Calculated properties

Crystal; Space group; System; experiment; Functional; Remark; Result
Bi2Se3; P-3m1; -; Bi2Se3 (R-3m): volume 28.38 Å³/atom (diffraction); optB88-vdW; -; average volume per atom 30.9 A^3/atom
CsAuF6; R-3m; -1% biaxial strain in the (0001) plane; -; PET-MAD-S 1.6 (machine-learned potential); -; average volume per atom 18.3 A^3/atom
GaAl3As2PSb; Cm; -; -; hybrid DFT (HSE06); -; "average distance between P and its 4 nearest neighbours 2.417 Å; average distance between As and its 4 nearest neighbours 2.479 Å"
Ti4NbCo5; P4/mmm; at 1.5 GPa; -; DFT (r2SCAN); -; net spin moment 0.55 μB/atom
NaCu3O2; P-3m1; -; -; DFT (r2SCAN); -; average volume per atom 15.2 A^3/atom
K2AsF5; I4mm; -; -; DFT-PBEsol; -; "stiffness matrix element C33 33.15 GPa; stiffness matrix element C44 5.71 GPa; polycrystalline P-wave velocity 3.196 km s⁻¹; transverse wave speed cT in a polycrystalline solid 1.610 km s⁻¹; Debye temperature from elastic constants 208.9 K"
CaGaAlS4; P4/nbm; -; -; DFT-PBEsol; -; "harmonic mean of the directional hole effective masses 0.753 m₀; Voigt–Reuss–Hill shear modulus 26.42 GPa; Young's modulus (Voigt–Reuss–Hill average) 65.80 GPa; stiffness matrix element C11 66.31 GPa; stiffness matrix element C12 28.31 GPa"
CaMgTi4O8; Amm2; -; -; TPSS; doubtful: it includes the strain energy of another functional's geometry; E_form -2.96 eV per atom